Mg2Au3PaO6 (P63/mcm)
functional: HSE06
computed least direct gap: 2.99 eV

hexagonal BaCeN$_2$ (No. 194)
functional: HSE06
computed least direct gap: 1.71 eV

tetragonal ordered NaSr$_{0.5}$Ca$_{0.5}$As (No. 129)
functional: HSE06
computed least direct gap: 1.46 eV

marcasite-type ruthenium diphosphide (No. 58)
functional: r2SCAN
computed least direct gap: 1.13 eV

monoclinic ordered Na$_2$Hg$_{0.25}$Cd$_{0.75}$Br$_4$ (No. 6)
functional: HSE06
computed least direct gap: 3.04 eV

cubic Cs$_2$ThCl$_6$ (No. 225)
functional: r2SCAN+rVV10
computed least direct gap: 5.32 eV

K2Ag2ZrTe4 (C222)
functional: HSE06
computed least direct gap: 1.91 eV

chalcopyrite silver indium sulfide (No. 122)
functional: HSE06
computed least direct gap: 1.47 eV
experiment: band gap = 1.9 eV (chalcopyrite, 298 K, low-temperature form)

trigonal Sc$_2$AlF$_9$ (No. 164)
functional: HSE06
computed least direct gap: 9.03 eV

trigonal PdHf$_2$S$_6$ (No. 164)
functional: r2SCAN
computed least direct gap: 1.24 eV

monoclinic Sr$_3$GaAlAs$_4$ (No. 5)
functional: HSE06
computed least direct gap: 1.65 eV

orthorhombic BaCu$_2$Te$_2$ (No. 62)
functional: HSE06
computed least direct gap: 1.29 eV

pre-perovskite lead titanate
functional: r2SCAN
computed least direct gap: 2.64 eV

tetragonal CsPb$_2$Cl$_5$ (No. 140)
functional: HSE06
computed least direct gap: 4.93 eV

Cs2PdI2Cl4 (I4/mmm)
functional: HSE06
computed least direct gap: 1.70 eV

rhombohedral PbCd$_2$TiO$_6$ (No. 146)
functional: HSE06
computed least direct gap: 2.64 eV

orthorhombic lanthanum indate (No. 62)
functional: r2SCAN+rVV10
computed least direct gap: 3.54 eV

scheelite SrWO4 (I41/a)
functional: HSE06
computed least direct gap: 6.06 eV

vacancy-ordered double perovskite Cs2ZrBr6 (Fm-3m)
functional: HSE06
computed least direct gap: 3.86 eV
experiment: Cs2ZrBr6 (Fm-3m): optical gap = 3.76 eV (nanostructure, UV-visible absorption onset)

IrPTe (Pbca)
functional: HSE06+D3
computed least direct gap: 1.79 eV
density: 10.76 g/cm³
energy above competing phases: -59 meV/atom

triclinic BiICl$_2$ (No. 2)
functional: HSE06
computed least direct gap: 3.60 eV

orthorhombic lanthanum yttrium sulfide (No. 62)
functional: HSE06
computed least direct gap: 3.40 eV
experiment: LaYS3 (P21/m): band gap = 2.0 eV (at an unstated temperature)

tetragonal LiBiS$_2$ (No. 141)
functional: HSE06
computed least direct gap: 1.19 eV

triclinic Ba$_2$Ag$_6$S$_5$ (No. 2)
functional: HSE06
computed least direct gap: 1.70 eV